At the r²SCAN level, Lu2O4Yb (space group No. 227) shows a theoretical band gap of 0.58 eV. At the r2SCAN+rVV10 level, NaTl3Cl4 (space group Pm-3m) shows a magnetic moment of 0.00 μB/atom. At the GGA-PBE level, antiperovskite Ca3OSn (110) (space group No. 221) shows a surface energy of 0.84 J/m2. At the r2SCAN+rVV10 level, Li2V5F12 (space group R-3) shows a density of 3.76 g/cm³, an energy above competing phases of 93 meV/atom and a cohesive energy of 5.02 eV/atom. According to r²SCAN, FeMnO5Sr2 (space group No. 107) has a largest atomic moment of 3.46 μB, a magnetisation of 0.00 T and a lead of parallel spins over the best other order of -192.5 meV per magnetic atom. According to DD-RSH-CAM, BK3P2 (space group No. 15) has a theoretical band gap of 3.23 eV. According to r²SCAN, CeO4V (space group No. 152) has a formation energy of -3.17 eV/atom. At the the learned potential PET-MAD (on structures that it relaxed and DFT didn't) level, F6LiRb2Y (space group No. 225) (ion: Li, by: vacancy) shows a migration barrier for Li by vacancies, by a learned potential of 2.25 eV and a migration barrier for Li by vacancies in all three directions, by a learned potential of 2.25 eV. At the r2SCAN+rVV10 level, Bi2Ca6Ga (space group No. 189) shows a volume of 31.5 Å³/atom. In experiments on Mg2RuH4 (Cmcm), the volume is 10.00 Å³/atom (diffraction). At the r2SCANh level, Mg2RuH4 (space group Cmcm) shows a volume of 9.9 Å³/atom. In experiments on Al2Pt (Fm-3m), the density is 7.963 g/cm³ (X-ray). According to r²SCAN, Al2Pt (space group No. 140) has a density of 8.59 g/cm³, a cohesive energy of 5.00 eV/atom and a states at Fermi level of 0.376 per eV per atom. At the r2SCAN+U level, Li3O8V5 (space group No. 10) shows a theoretical least direct gap of 0.34 eV.